Simulation summary

Within LDA, BaSrW2O8 (I-4) is found to have a volume of 14.9 Å³ per atom.
Within MACE-MPA-0 (machine-learned potential), Mn2Co3Ni3 (P-4m2) (+1% uniaxial strain along [001]) is found to have a volume of 11.4 Å³ per atom.
Ge6STe5 (P1) was studied in SevenNet-0 (machine-learned potential), where its volume equals 28.1 Å³ per atom.
Within r2SCAN, IrO2 (P42/mnm) is found to have a volume of 10.8 Å³ per atom. Experiment gives it a volume of 10.68 Å³/atom (diffraction).